RuBN2 (No. 187); rVV10; theoretical band gap: 0.00 eV
NbKO3 (No. 148); r²SCAN+D3(BJ)-ATM; atomic volume: 15.0 Å3/atom [experimental value: NbKO3 (P4mm): volume 12.98 Å³/atom (diffraction)]
K2GeBr6 (No. 128); PET-OMat-S (machine-learned potential); ΔHf: -1.21 eV/atom
ordered PbTi0.5Zr0.5O3 (No. 123); DFT (PBEsol); direction-averaged hole mass mh (harmonic mean): 0.439 m_0
Bi4Se3Te3 (P2/m); PET-OMAD-S+D3(BJ) (machine-learned potential); atomic volume: 29.0 Å3/atom
hexagonal-diamond Ge (No. 194); GFN1-xTB (tight binding); atomic volume: 24.3 Å3/atom [experimental value: Ge (Fd-3m): volume 22.64 Å³/atom (298 K, diffraction)]
SnS2 (No. 122), biaxial ε∥ = -1.2%, (001) plane; DFT (PBE); wavenumber of the lowest-lying optical phonon at the Brillouin zone centre (negative if imaginary): 64.82 cm-1; direction-averaged optical dielectric constant: 5.284 [experimental value: unstrained SnS2 (P-3m1): electronic permittivity 5.7 (along c, infrared reflectivity)]
NiO (No. 225), biaxial ε∥ = +0.75%, (001) plane; rev-vdW-DF2 (remark: not the ground state); theoretical band gap: 0.00 eV [experimental value: unstrained NiO (rock salt, Fm-3m): band gap 3.7 eV]
β-AlCo; r2SCAN meta-GGA; electronic DOS in a window of about ±0.2 eV centered on the Fermi energy: 0.361 states/eV per atom; average Fermi velocity: 3.237 10⁵ m/s
CaH2O2 (No. 164), biaxial ε∥ = +1.5%, (0001) plane; HSE06 hybrid DFT; theoretical minimum direct energy gap: 5.810 eV
Zn3CTe (Pmmm); rSCAN; electronic DOS in a window of about ±0.2 eV centered on the Fermi energy: 0.209 states/eV per atom
rocksalt SrS (No. 225), ε_[001] = +3%, uniaxial; DFT (PBEsol) (remark: without LO-TO splitting); highest phonon wavenumber at q = 0 (without LO–TO splitting): 189 cm-1 [experimental value: unstrained SrS (Fm-3m): zone-centre TO phonon 185 cm⁻¹]